First-principles data

trigonal In2Te3 (P3m1, no. 156) was studied in vdW-DF-C09, where its volume per atom equals 36.5 Å^3/atom. When In2Te3 (F-43m) is measured, the volume is 35.18 Å³/atom (diffraction).
Within SOGGA, monoclinic Sn2CdMgCs4 (C2/m, no. 12) is found to have a volume per atom of 44.0 Å^3/atom.
B2CSe (I-42d) was studied in SevenNet-0 (machine-learned potential), where its volume per atom equals 9.9 Å^3/atom.
hexagonal Ta4SrO11 (P6322, no. 182) (P = 16 GPa) was studied in PBEsol, where its volume per atom equals 12.0 Å^3/atom. In the lab, Ta4SrO11 (P6322) at ambient pressure shows a volume of 13.05 Å³/atom (295 K, diffraction).
cubic Kr (Im-3m, no. 229) was studied in HSE06+D3, where its volume per atom equals 56.3 Å^3/atom.
CdIn3Ir4Rh4Al4 (P-43m) was studied in SevenNet-0 (machine-learned potential), where its volume per atom equals 15.5 Å^3/atom.
rhombohedral BiBa2SbO6 (R-3, no. 148) ((0001)-plane biaxial strain: +1%) was studied in PET-MAD-S 1.6 (machine-learned potential), where its volume per atom equals 15.9 Å^3/atom. Measurements on unstrained BiBa2SbO6 (R-3) find a volume of 15.66 Å³/atom (diffraction).
orthorhombic Sc3MgN (Cmmm, no. 65) was studied in BEEF-vdW, where its volume per atom equals 18.7 Å^3/atom.
Within r²SCAN, hexagonal ZnTe (P63mc, no. 186) is found to have a volume per atom of 28.6 Å^3/atom. As measured, ZnTe (P63mc) has a volume of 27.59 Å³/atom (diffraction).
Within r2SCAN+D3(BJ)-ATM, hexagonal BiAuCa (P63/mmc, no. 194) (P = 4 GPa) is found to have a volume per atom of 24.8 Å^3/atom. In the lab, BiAuCa (F-43m) at ambient pressure shows a volume of 26.80 Å³/atom (diffraction).
Within PET-OMat-S (machine-learned potential), monoclinic AlKSeTe (Cc, no. 9) is found to have a volume per atom of 33.7 Å^3/atom.
Bi2Si3O9 (P63/m) (at 2 GPa) was studied in PET-MAD-S 1.6+D3(BJ) (machine-learned potential), where its volume per atom equals 13.1 Å^3/atom.